Within DFT (LDA), chalcopyrite silver aluminum diselenide in I-42d is found to have a calculated electronic band gap of 1.05 eV. Experiment gives it a band gap of 2.55 eV.
Within DFT-r2SCAN, Pd3PtAg2S6 in P-3m1 (at 8 GPa) is found to have a lowest optical phonon frequency at Γ (imaginary shown as negative) of 73.40 cm-1.
ordered Pd2Si0.5Ge0.5 in Imma was studied in DFT-PBEsol, where its lowest optical phonon frequency at Γ (imaginary shown as negative) equals 34.30 cm-1.
Within DFT-PBEsol, Hf2Ti2O in P4/mmm is found to have a lowest optical phonon frequency at Γ (imaginary shown as negative) of 126.8 cm-1.